Computed values

TaNb2Si3C6 in P3m1 | r²SCAN (remark: doubtful: it includes the strain energy of another functional's geometry) | E_form -0.13 eV/atom
Ge3C in P6_3mc | r²SCAN | E_form 0.56 eV/atom
GeBi2S2Te2 in R3m | r²SCAN (remark: doubtful: it includes the strain energy of another functional's geometry) | E_form 0.05 eV/atom
ordered YSc0.5In0.5N2 in R-3m | r²SCAN | E_form -1.49 eV/atom
ordered Ga0.5In0.5N in P4/nmm | PET-MAD-S 1.6 (machine-learned potential) | E_form -0.01 eV/atom
WReS4 in P-6m2 | rSCAN (remark: doubtful: it includes the strain energy of another functional's geometry) | E_form -0.65 eV/atom
PdNi in R-3m, started as R-3m | SevenNet-l3i5 (machine-learned potential) | E_form 0.09 eV/atom
Ru2Ga3 in P63/mmc | PBEsol | E_form -0.04 eV/atom
MgSb2O6 (magnesium antimonate) in P-42_1m | MACE-MPA-0 (machine-learned potential) | E_form -1.80 eV/atom [experimental value: MgSb2O6 (bystromite (tetragonal), P42/mnm): formation enthalpy = -1743 kJ/mol (powder, 298.15 K, high-temperature oxide melt solution calorimetry)]
Al6N5As in P3m1 | LDA (remark: doubtful: it includes the strain energy of another functional's geometry) | E_form -1.30 eV/atom
HfNbSi4 in F222 | PET-OMAD-S (machine-learned potential) | E_form -0.63 eV/atom
Na2BiSbO6 in R3 | MACE-MPA-0 (machine-learned potential) | E_form -1.56 eV/atom
AgCu2In in P3m1 | PW91 | E_form 0.08 eV/atom
ordered ScGa0.5Al0.5O3 in Cm | SevenNet-l3i5+D3(BJ) (machine-learned potential) | E_form -2.97 eV/atom
YAlIn2N4 in Pmm2 | PBEsol | E_form -0.58 eV/atom
rock-salt LaTe in Fm-3m | r²SCAN | E_form -1.84 eV/atom [experimental value: formation enthalpy = -279.2 kJ/mol (298 K, Knudsen effusion mass spectrometry)]
WNbS2Te2 in P-6m2 | PBE+D3(BJ) | E_form -0.58 eV/atom
ordered Hf0.5Zr0.5 in P-3m1 | PBEsol | E_form 0.00 eV/atom
InSc3O6 in R3 | LDA (remark: doubtful: it includes the strain energy of another functional's geometry) | E_form -3.49 eV/atom
ordered W0.25Mo0.75O2 in P-6m2 | rev-vdW-DF2 | E_form -2.08 eV/atom
Ni2InAs in Pmn21 | LDA | E_form -0.30 eV/atom
O3-type sodium thiochromite | PBE | E_form -0.95 eV/atom
ordered Sn0.5Ge0.5O in P4/nmm | LDA (remark: doubtful: it includes the strain energy of another functional's geometry) | E_form -1.40 eV/atom
HgPBr in Cm | PBE+D4 (remark: doubtful: it includes the strain energy of another functional's geometry) | E_form -0.07 eV/atom
MgPbZr2O6 in Pmm2 | SevenNet-0 (machine-learned potential) | E_form -2.58 eV/atom
ScBAs2 in Amm2 | PBEsol | E_form -0.22 eV/atom
CSi5N8 in I-4 | PET-MAD-S 1.6 (machine-learned potential) | E_form -0.80 eV/atom
Sr2TiSnO6 in P4/m | PW91 (remark: doubtful: it includes the strain energy of another functional's geometry) | E_form -2.77 eV/atom
NbTi2W3N6 in P3m1 | LAK (remark: doubtful: it includes the strain energy of another functional's geometry) | E_form -0.75 eV/atom
Li2ScTaSe4 in P2/m | PET-OMAD-S (machine-learned potential) | E_form -1.23 eV/atom
ordered Mg0.5Cd0.5SnO3 in Pmn2_1 | MACE-MPA-0 (machine-learned potential) | E_form -1.86 eV/atom
LaCd2Ge2 in P-3m1 | PBEsol | E_form -0.37 eV/atom